Computed values

Ca2InCl5 [P21/c] was studied in a hybrid's calculation of manganese's light (HSE06 ΔSCF on r2SCAN+U's structure, scaled to measurement), where its emission energy E_em of Mn²⁺ equals 2.07 eV.

Within r²SCAN, the (10-14) surface of TiCrC2 [R-3m] (remark: on (10−14), N next to Ti, H to C) is found to have a NH3 dissociated-state energy with the fragments next to each other (r2SCAN meta-GGA) of -0.14 eV.

NiIrIn [C2/m] was studied in r²SCAN, where its density ρ equals 13.60 g/cc, its energy relative to competing phases equals 119 meV/atom, its E_coh equals 4.74 eV per atom and its Fermi-level density of states equals 0.62 per eV per atom.

PtAg2Se [Cmcm] was studied in r²SCAN, where its E_f equals -0.11 eV per atom.

The (101) surface of AuPN2 [I-42d] was studied in r²SCAN (remark: perhaps lowered by a distortion), where its surface energy σ equals 0.58 J/m2.

Sr3Ga2P4 [C2/c] was studied in HSE, where its computed minimum direct energy gap equals 1.87 eV and its computed band-gap energy (incl. SOC) equals 1.77 eV.

Ba4Nb4O11 [P4/mmm] was studied in HSE, where its computed band gap E_g equals 0.00 eV.

the LiY18Cu5Si6S42(0001) surface [R3] was studied in r²SCAN (remark: may be polar), where its surface energy σ equals 0.89 J/m2.

Within r²SCAN, ScCoSn [Pnma] (without spin polarization) is found to have a density ρ of 6.85 g/cc, an E_coh of 4.41 eV per atom and a Fermi-level density of states of 0.304 per eV per atom.

the HgZn3Te4(100) surface [P-43m] was studied in r2SCAN+rVV10, where its surface energy σ equals 0.50 J/m2.

RbBiCl4 [Cmc21] was studied in HSE, where its computed minimum direct energy gap equals 2.73 eV.

the ZrTiSi2(110) surface [Pmn21] was studied in r²SCAN, where its surface energy σ equals 1.86 J/m2.

Within r2SCAN for the defects, against the other code's G0W0 band edges, sodium hexatitanate [C2/m] is found to have a p-type Fermi-level pinning energy relative to the G₀W₀ valence band maximum of 2.29 eV and an n-type dopability limit E_C − E_F (E_C from one-shot GW) of 0.36 eV.

Within r²SCAN, Sc2InSn3 [I41/amd] is found to have a γ (most stable face and termination) of 0.65 J/m2.

Within r²SCAN, CuZn2InSe4 [I-4] (remark: no self-trapped carrier was found) is found to have a self-trapping energy for holes of 0.00 eV.

TcFe4Al [P-1] was studied in r²SCAN, where its mean formation energy of a set of vacancies equals 1.74 eV.